Q: What does HSEsol give for ordered Na₀.₅Li₀.₅Si [Imm2]?
A: The calculated minimum direct energy gap is 0.657 eV.

Task: estimate the GW (G0W0@PBE) result for Ga4TeSeS2 [P3m1] (+1.6% biaxial strain in the (0001) plane).
Answer: calculated minimum direct energy gap 1.202 eV

Task: estimate the PBE+D3(BJ) result for AuBr [P42/ncm] (-1% uniaxial strain along [100]).
Answer: calculated minimum direct energy gap 1.508 eV

Task: estimate the r2SCAN+rVV10 result for YAlO3 [C2/m].
Answer: calculated minimum direct energy gap 4.629 eV

Task: estimate the DFT (PBEsol) result for NaNO3 [R32] (+2.25% shear strain between [1-100] and [0001]).
Answer: calculated minimum direct energy gap 3.346 eV

Q: What does PBE0@PBE give for MoSeTe [P3m1]?
A: The calculated minimum direct energy gap is 1.928 eV.

Q: What does DFT (PBE) give for PbPN₃ [Amm2]?
A: The calculated minimum direct energy gap is 0.375 eV.

Task: estimate the B3LYP result for GaBP₂ [P4̄m2].
Answer: calculated minimum direct energy gap 2.149 eV

Task: estimate the PBE+D3(BJ) result for Na₂SnPbI₆ [P4/mmm].
Answer: calculated minimum direct energy gap 0.528 eV

Q: What does hybrid DFT (HSE06) give for LaSH [P4/nmm]?
A: The calculated minimum direct energy gap is 0.746 eV.

Task: estimate the PBE0 result for Ca2SnO4 [P21/c].
Answer: calculated minimum direct energy gap 5.014 eV
In the lab, Ca2SnO4 (Pbam) shows a band gap of 5.05 eV.

Q: What does HSE06@PBE give for Mg₂ZnO₃ [P3̄m1] (+2% uniaxial strain along [0001], other dimensions held)?
A: The calculated minimum direct energy gap is 4.584 eV.

Q: What does hybrid DFT (HSE06) give for a nanosheet of MoTe₂ (+6% biaxial strain in its plane)?
A: The calculated minimum direct energy gap is 1.114 eV.

Task: estimate the DFT (PBEsol) result for CdS [P63mc] (at 3 GPa).
Answer: calculated minimum direct energy gap 0.998 eV
As measured, CdS (cubic, F-43m) at ambient pressure has a band gap of 2.5 eV (298 K).

Q: What does PBE0@PBE give for polar orthorhombic ZrO₂?
A: The calculated minimum direct energy gap is 6.771 eV.
Measurements on ZrO2 (monoclinic, P21/c) find a smallest direct gap of 5.3 eV (electron energy loss spectroscopy).

Task: estimate the DFT (PBE) result for ordered Al₀.₅Ga₀.₅As [P3m1].
Answer: calculated minimum direct energy gap 0.593 eV